First-principles data

DFT (r2SCAN) run on 2H-WSe2 (space group P63/mmc), Sb substituting for Se, 1 in 16 finished: computed width of the largest electronic gap close to EF = 1.071 eV, computed HOMO-LUMO energy gap ΔEHL = 0.000 eV [experiment: undoped WSe2 (2H, P63/mmc): band gap 1.2 eV]